First-principles data

* RbO4Cl [F-43m], +2.4% biaxial strain in the (001) plane, other dimensions held: GGA-PBE mean nearest-neighbor separation 1.775 Å, minimum distance from Cl to its nearest neighbors 1.472 Å, maximum distance from Cl to its first-shell neighbors 1.472 Å
* AgLiTaNbO6 [#146], +2% uniaxial strain along [0001], other dimensions held: GGA-PBE mean nearest-neighbor separation 1.975 Å, minimum distance from Li to its nearest neighbors 2.130 Å, maximum distance from Li to its first-shell neighbors 2.376 Å
* Ag5CuSn2 [Pmm2], -3% biaxial strain in the (100) plane, other dimensions held: GGA-PBEsol mean nearest-neighbor separation 2.789 Å, minimum distance from Sn to its nearest neighbors 2.798 Å, maximum distance from Sn to its first-shell neighbors 2.893 Å
* TiSiTe, atomically thin sheet, on the lattice of ZrSiTe: r²SCAN mean nearest-neighbor separation 2.725 Å, vertical distance between the top and bottom atoms 6.460 Å, Ti-site bond length averaged over the 8 nearest neighbours 2.790 Å
* wurtzite GaAs: GGA-PBEsol mean nearest-neighbor separation 2.461 Å, lattice parameter a 4.011 Å, lattice constant c 6.607 Å, Ga-site bond length averaged over the 4 nearest neighbours 2.463 Å [observed: a = 3.989, c = 6.564 Å (powder)]
* SrTiNi2Zn [#38], +2% biaxial strain in the (001) plane, other dimensions held: r²SCAN mean nearest-neighbor separation 2.493 Å, minimum distance from Sr to its nearest neighbors 3.052 Å, maximum distance from Sr to its first-shell neighbors 3.376 Å
* GaAl2PAs2 [Cm], -2.25% biaxial strain in the (001) plane, other dimensions held: GGA-PBEsol mean nearest-neighbor separation 2.360 Å, minimum distance from P to its nearest neighbors 2.330 Å, maximum distance from P to its first-shell neighbors 2.348 Å
* ordered GaP0.4As0.6 [#160], on the lattice of In5P2As3: GGA-PBEsol mean nearest-neighbor separation 2.571 Å, Ga-site bond length averaged over the 4 nearest neighbours 2.601 Å
* Sr2HfZrO6 [#14], +2.4% biaxial strain in the (001) plane, other dimensions held: r²SCAN mean nearest-neighbor separation 2.205 Å, minimum distance from Zr to its nearest neighbors 2.113 Å, maximum distance from Zr to its first-shell neighbors 2.145 Å
* ScB5N6 [#189], on the lattice of AlB5N6: r2SCAN+D3(BJ) mean nearest-neighbor separation 1.473 Å, Sc-site bond length averaged over the 3 nearest neighbours 1.914 Å
* ordered Zr0.5Ti0.5O2 [#119], +4.5% biaxial strain in the (001) plane, other dimensions held: GGA-PBE mean nearest-neighbor separation 2.047 Å, minimum distance from Ti to its nearest neighbors 1.995 Å, maximum distance from Ti to its first-shell neighbors 2.085 Å
* GeSi3C3Sn [#8], +2.25% biaxial strain in the (001) plane, other dimensions held: r²SCAN mean nearest-neighbor separation 1.997 Å, minimum distance from Si to its nearest neighbors 1.896 Å, maximum distance from Si to its first-shell neighbors 2.005 Å
* ZnSnN2 [R3m], +2% biaxial strain in the (0001) plane, other dimensions held: r²SCAN mean nearest-neighbor separation 2.062 Å, minimum distance from Zn to its nearest neighbors 2.069 Å, maximum distance from Zn to its first-shell neighbors 2.127 Å
* HfTaSi2 [#25], on the lattice of TiTaSi2: GGA-PBEsol mean nearest-neighbor separation 2.578 Å, Hf-site bond length averaged over the 12 nearest neighbours 2.784 Å
* SrTiNi2As2 [#160], on the lattice of SrTiNi2Sb2: GGA-PBEsol mean nearest-neighbor separation 2.486 Å, average distance from the As site to the atoms in its nearest-neighbour shell 2.523 Å
* La2ScAlO6 [#123], on the lattice of La2GaAlO6: GGA-PBEsol mean nearest-neighbor separation 2.026 Å, Sc-site bond length averaged over the 6 nearest neighbours 1.947 Å
* BaSc2SnO6 [#123], on the lattice of BaAl2SnO6: GGA-PBEsol mean nearest-neighbor separation 2.017 Å, Sc-site bond length averaged over the 6 nearest neighbours 1.897 Å
* SrPbPBr, sheet: GGA-PBEsol mean nearest-neighbor separation 2.886 Å, vertical distance between the top and bottom atoms 5.002 Å, lattice parameter a 4.190 Å, Br-site bond length averaged over the 3 nearest neighbours 2.979 Å
* In2GaP3 [P3m1], on the lattice of In2GaAs3: GGA-PBE mean nearest-neighbor separation 2.577 Å, P-site bond length averaged over the 4 nearest neighbours 2.621 Å
* ordered Ta0.5Nb0.5 [#221], on the lattice of TaW: GGA-PBEsol mean nearest-neighbor separation 2.779 Å, Nb-site bond length averaged over the 8 nearest neighbours 2.779 Å
* α-GaPO4 [#152], +3% shear strain between [1-100] and [0001]: GGA-PBE mean nearest-neighbor separation 1.595 Å, minimum distance from Ga to its nearest neighbors 1.837 Å, maximum distance from Ga to its first-shell neighbors 1.851 Å
* TiNbAlC [P-3m1], +1.5% biaxial strain in the (0001) plane, other dimensions held: GGA-PBEsol mean nearest-neighbor separation 2.332 Å, minimum distance from Ti to its nearest neighbors 2.120 Å, maximum distance from Ti to its first-shell neighbors 2.120 Å
* NbS2, atomically thin sheet: GGA-PBEsol mean nearest-neighbor separation 2.460 Å, vertical distance between the top and bottom atoms 3.114 Å, lattice parameter a 3.300 Å, Nb-site bond length averaged over the 6 nearest neighbours 2.460 Å
* beta-WP2, +2% uniaxial strain along [010], other dimensions held: GGA-PBE mean nearest-neighbor separation 2.294 Å, minimum distance from P to its nearest neighbors 2.184 Å, maximum distance from P to its first-shell neighbors 2.184 Å